(10$\bar{1}$0) WZ InP surface, 14.2 Å thick film | PBE | E$_{vac}$ − E$_{VBM}$: 5.03 eV [observed: InP (F-43m): ionisation energy 5.75 eV]
(11$\bar{2}$0) ZnSiN$_2$ surface (P3m1), 9.2 Å thick film | PBE | E$_{vac}$ − E$_{VBM}$: 5.13 eV
(11$\bar{2}$0) rhombohedral Al$_4$C$_3$ surface (R$\bar{3}$m), 5.0 Å thick film | PBEsol | E$_{vac}$ − E$_{VBM}$: 4.71 eV
(010) InGaN$_2$ surface (Pmc2$_1$), 5.9 Å thick film | PBEsol | E$_{vac}$ − E$_{VBM}$: 5.24 eV
(110) chalcopyrite CdGeAs$_2$ surface, 6.3 Å thick film | MS2 | E$_{vac}$ − E$_{VBM}$: 5.21 eV
(11$\bar{2}$0) MgIn$_2$TiN$_4$ surface (P$\bar{6}$m2), 8.8 Å thick film | PBEsol | E$_{vac}$ − E$_{VBM}$: 4.45 eV
Na$_2$InGa$_3$O$_6$, two-dimensional crystal | PBEsol (remark: doubtful) | E$_{vac}$ − E$_{VBM}$: 4.40 eV
anhydrite (CaSO$_4$), (100) face, 10.5 Å thick film | LDA | E$_{vac}$ − E$_{VBM}$: 7.71 eV
(100) α-PbO2-type GeO$_2$ surface, 6.6 Å thick film | PBE | E$_{vac}$ − E$_{VBM}$: 8.41 eV
Sb$_2$SeTe$_2$ (Pm), two-dimensional crystal, layer count 2 | PBE+D3(BJ) (remark: doubtful) | E$_{vac}$ − E$_{VBM}$: 4.98 eV
(0001) corundum-type In$_2$O$_3$ surface (R$\bar{3}$c), 7.3 Å thick film | PBE+D3(BJ) | E$_{vac}$ − E$_{VBM}$: 6.70 eV [observed: In2O3 (Ia-3): ionisation energy 8.15 eV]
HgTe (F-43m), (110) surface, 4.6 Å film | PBE | E$_{vac}$ − E$_{VBM}$: 4.88 eV [observed: HgTe (F-43m): ionisation energy 5.5 eV (photoelectric threshold)]
(010) MgCd$_3$S$_2$Se$_2$ surface (Cm), 4.2 Å thick film | PBEsol | E$_{vac}$ − E$_{VBM}$: 6.03 eV
InGaS$_2$ (P$\bar{3}$m1), two-dimensional crystal, layer count 4 | PBE0@PBE | E$_{vac}$ − E$_{VBM}$: 6.51 eV
(001) Si surface, film thickness: 5.4 Å, termination: H | r2SCAN+rVV10 | E$_{vac}$ − E$_{VBM}$: 5.56 eV
alpha-GeSe, two-dimensional crystal, 1-layer | LDA | E$_{vac}$ − E$_{VBM}$: 4.69 eV [observed: GeSe (orthorhombic layered, Pnma): ionisation energy 5.48 eV (XPS)]
(010) GeSiO$_4$ surface (Cmmm), 9.2 Å thick film | r2SCAN+D3(BJ) | E$_{vac}$ − E$_{VBM}$: 7.86 eV
PbZnO2 (P21/m), (010) surface, 16.5 Å film | SCAN (remark: doubtful: the cells may differ in a second way, such as a distortion that only some of them made, so their differences needn't come from the stated change) | E$_{vac}$ − E$_{VBM}$: 5.07 eV
Sr$_2$NF, (11$\bar{2}$0)-oriented film, around 8 Å thick, {110} surface in the parent cubic setting | PBE | E$_{vac}$ − E$_{VBM}$: 2.41 eV
(11$\bar{2}$0) InAlSb$_2$ surface (R3m), 6.8 Å thick film | HSE06@PBE | E$_{vac}$ − E$_{VBM}$: 5.03 eV
(010) GaAlS$_3$ surface (Cc), 12.8 Å thick film | r2SCAN | E$_{vac}$ − E$_{VBM}$: 6.70 eV
(010) Al$_3$PAs$_2$ surface (Cc), 6.0 Å thick film | revPBE | E$_{vac}$ − E$_{VBM}$: 5.27 eV
CdHgSTe (R3m), (11-20) surface, 8.7 Å film | PBE | E$_{vac}$ − E$_{VBM}$: 5.32 eV
Bi4SSe5, Ga substituting for Bi (site 2 of 4) in a sheet, 1 in 8 | PBEsol | E$_{vac}$ − E$_{VBM}$: 5.89 eV
Hf3S4Se2, neutral Se vacancy in a sheet, 27-atom cell | HSE06 (remark: doubtful) | E$_{vac}$ − E$_{VBM}$: 4.70 eV
(11$\bar{2}$0) Zn$_2$STe surface (R3m), 6.1 Å thick film | HSE06@PBE | E$_{vac}$ − E$_{VBM}$: 6.06 eV
(11$\bar{2}$0) BaTlSiH surface (P3m1), 9.0 Å thick film | LDA | E$_{vac}$ − E$_{VBM}$: 3.95 eV
TiSeS, two-dimensional crystal | r2SCAN | E$_{vac}$ − E$_{VBM}$: 6.37 eV
(11$\bar{2}$0) GaAlNP surface (P3m1), 7.0 Å thick film | PBEsol+D3 | E$_{vac}$ − E$_{VBM}$: 5.36 eV
(11$\bar{2}$0) InGa$_2$Al$_2$Sb$_5$ surface (R3m), 4.5 Å thick film | PBE | E$_{vac}$ − E$_{VBM}$: 4.94 eV
MoWS$_4$, two-dimensional crystal | PBEsol | E$_{vac}$ − E$_{VBM}$: 5.86 eV
SnPtS$_2$Se$_2$ (Pm), two-dimensional crystal, 1-layer | LDA (remark: doubtful) | E$_{vac}$ − E$_{VBM}$: 5.59 eV